- tetragonal zircon BiVO4 in I41/amd, +0.75% uniaxial strain along [001]: DFT-r2SCAN mean atomic volume 14.4 A^3/atom [expt.: unstrained BiVO4 (I41/amd): volume = 14.63 Å³/atom (diffraction)]